Calculated properties

CdZn2Te3 (P3m1), (11-20) surface, 8.7 Å film; DFT (LDA); mean nearest-neighbour distance 2.598 Å; distance between the top and bottom atomic planes of the slab 7.402 Å; shortest interatomic distance 2.552 Å
rock salt lead telluride, V_Pb⁰ center, 32-atom cell, Pb-rich; DFT-PBE (remark: doubtful); formation energy 2.2 eV
ordered Ge0.5Si2.5N4 (#82); LAK; theoretical largest Eg near the Fermi energy 4.593 eV; theoretical E_LUMO − E_HOMO 4.593 eV
Na2HCl (11-20) surface (#166), 7.4 Å film; HSE06@PBE; EA 1.3 eV
HfGeTe4 (#36); PBE+D3(BJ); average volume per atom 28 Å³/atom; vs experimental value: volume 29.03 Å³/atom (290 K, diffraction)
MgLaGa (#157), V_Ga⁰ center (next to 6 La and 3 Mg), 27-atom cell; DFT-PBEsol; avg. 1NN radial relaxation around the defect (+ outward, − inward) 0.025 Å; maximum host-atom displacement 0.058 Å
GaAlO3 (R3m), (11-20) surface, 10.8 Å film; TPSS; ionization potential (IP) 6.8 eV
AlBN2, (11-20)-oriented slab, about 9 Å thick ({110} on the underlying cubic axes), with Sb for the outermost N; HSE06@PBE; EA 3.5 eV
Pb6S3SeTe2 (100) surface (#12), 6.6 Å film; DFT-r2SCAN (remark: doubtful: it includes the strain energy of another functional's geometry); surface energy γ 0.5 J m⁻²
GaAl2As3 (#156), Hg_Ga center, 1 in 4; DFT-r2SCAN; theoretical largest Eg near the Fermi energy 1.209 eV; theoretical E_LUMO − E_HOMO 0.000 eV
InGa4AlSb6 (#156); DFT-r2SCAN; theoretical E_LUMO − E_HOMO 0.113 eV
AuCu (100) surface (#59), 5.6 Å film; DFT-PBE; work function 4.8 eV
MgGeNSb (#156), Ge_i⁰ center, 36-atom cell, from the pure elements; DFT-PBEsol; formation energy 0.9 eV
Al2CS (11-20) surface (#160), 8.6 Å film; DFT-HSE06; theoretical band gap Eg 1.3 eV
BaGa2As2 (010) surface (#14), 19.7 Å film; DFT-PBEsol; EA 2.7 eV
TiTa3Al2C2 (#156), Al_Ta⁰ center (site 1 of 3), 32-atom cell, from the pure elements; vdW-DF-C09 (remark: doubtful: it includes the strain energy of another functional's geometry); formation energy 2.0 eV
PbSb2Te4 (#166), two-dimensional crystal, 2 layers; DFT-HSE06; ionization potential (IP) 5.1 eV
ordered AlP0.5As0.5 (#156); DFT (LDA); theoretical largest Eg near the Fermi energy 1.670 eV; theoretical E_LUMO − E_HOMO 1.670 eV
NbWSSe3 (#156), Nb_W⁰ center, 24-atom cell, from the pure elements; rev-vdW-DF2; formation energy -0.9 eV
MoSeTe, sheet; DFT-r2SCAN (remark: doubtful); ionization potential (IP) 5.7 eV
TiW2B6 (#166), V_W⁰ center, 36-atom cell, from the pure elements; r2SCAN+SOC (remark: doubtful: it includes the strain energy of another functional's geometry); formation energy -0.9 eV
VFeBi (F-43m); DFT-PBEsol; average volume per atom 17 Å³/atom
ZrSiC2 (11-20) surface (#156), 8.3 Å film; DFT-PBEsol; surface energy γ 1.3 J m⁻²
WN (P63mc), neutral W vacancy, 36-atom cell; DFT-r2SCAN; mean density of states in a window of roughly ±0.4 eV centred on EF 0.547 states/eV per atom
Ti2CoAl3 (P4mm); MACE-MPA-0 (machine-learned potential); lowest zone-centre optic mode frequency (negative when imaginary) 124.9 cm^-1
arsenic(III) sulfide (As2S3) (#14), two-dimensional crystal, 1 layer; SevenNet-0+D3(BJ) (machine-learned potential); cleaving energy 0.4 J m⁻²
CSi3 (#10); GFN1-xTB (tight binding); mean density of states in a window of roughly ±0.4 eV centred on EF 0.138 states/eV per atom
CdZnSnGeO6 (#146); DFT-PBEsol (remark: doubtful: it relaxed to a cell whose proportions differ from the given one's by over 8%); E_f -1.5 eV per atom
Ta3Cu (111) surface (#221), 7.0 Å film; DFT-PBEsol; mean nearest-neighbour distance 2.776 Å; distance between the top and bottom atomic planes of the slab 4.532 Å; shortest interatomic distance 2.762 Å
wurtzite SnC (P63mc), (11-20) surface, 3.5 Å film, hydrogen-capped; HSE06@PBE; EA 1.4 eV
ordered ZnTe0.25Se0.75 (#215); PBE+U; average electron effective mass 0.09 m0
WGeSi (#107), Al_Ge center, 20% Al; AM05 (remark: doubtful: the average over energy may be far from the value at the Fermi level itself, and can even change the other way); mean density of states in a window of roughly ±0.4 eV centred on EF 0.224 states/eV per atom